First-principles data

r2SCAN meta-GGA run on SrPdPtSn [R3m] finished: imaginary dielectric function ε2 (interband only) at 0.5 eV = 32, imaginary dielectric function ε2 (interband only) at 0.75 eV = 12, imaginary dielectric function ε2 (interband only) at 1 eV = 6.1, imaginary dielectric function ε2 (interband only) at 1.25 eV = 4.2, imaginary dielectric function ε2 (interband only) at 1.5 eV = 7.2, imaginary dielectric function ε2 (interband only) at 2 eV = 6.7
r2SCAN meta-GGA run on tetragonal GaPt4Mg5 [P4/mmm, #123] finished: partial DOS of Pt 5d states at EF per eV and Pt atom = 0.26, partial DOS of Ga 4s states at EF per eV and Ga atom = 0.13, partial DOS of Ga 4p states at EF per eV and Ga atom = 0.39
r2SCAN meta-GGA run on tetragonal Pt4Pd4Co [I4/mmm, #139] finished: bare Drude plasma energy = 5.81 eV, smallest principal Drude plasma energy ħω_p = 5.70 eV, negative of the ratio of the real to the imaginary part of the permittivity at 633 nm = 0.69, solar absorptance αs (opaque) = 26 %, T_lum (film thickness 10 nm) = 18 %, spectral width of the hyperbolic regime = 0.00 eV
r2SCAN meta-GGA run on Ba3Mn3N5 [P-1] finished: magnetic moment = 0.00 Bohr magnetons per atom
r2SCAN meta-GGA run on tetragonal Sn4Pd3TiLa2 [P-4m2, #115] finished: partial DOS of La 5d states at EF per eV and La atom = 0.44, partial DOS of La 4f states at EF per eV and La atom = 0.068, partial DOS of Ti 3d states at EF per eV and Ti atom = 1.09, partial DOS of Pd 4d states at EF per eV and Pd atom = 0.20, partial DOS of Sn 5s states at EF per eV and Sn atom = 0.028, partial DOS of Sn 5p states at EF per eV and Sn atom = 0.29
r2SCAN meta-GGA run on triclinic Re3MgLa5O16 [P-1, #2] finished: atomic volume = 12.9 Å3/atom; vs experiment: volume = 12.86 Å³/atom (diffraction)
r2SCAN+U run on triclinic Mo10MgAg6O33 [P1, #1] finished: average Ag Bader charge = 0.79 e, average Mg Bader charge = 1.76 e, average Mo Bader charge = 2.77 e, average O Bader charge = -1.04 e
r2SCAN meta-GGA run on cubic CuF3 [Im-3, #204] finished: largest spin magnetic moment in an atom-centered sphere = 1.11 Bohr magnetons, stabilization energy of the best altermagnetic state over the best competing magnetic state = -66 meV per magnetic atom
r2SCAN meta-GGA run on orthorhombic BiIn5Ca2 [Pbam, #55] finished: theoretical electronic band gap Eg with SOC included = 0.00 eV
HSE06 hybrid DFT run on MnAl2I4Br4 [C2/m] finished: theoretical direct band gap = 4.01 eV, theoretical electronic band gap Eg with SOC included = 3.82 eV
r2SCAN meta-GGA run on tetragonal Rh2YGe2 [I4/mmm, #139] finished: ΔHf = -0.96 eV atom⁻¹
r2SCAN meta-GGA run on CaCu5-type Ni5La [P6/mmm, #191] finished: dNN(Ni–Ni) = 2.43 Å, minimum lanthanum–nickel bond distance d_min = 2.86 Å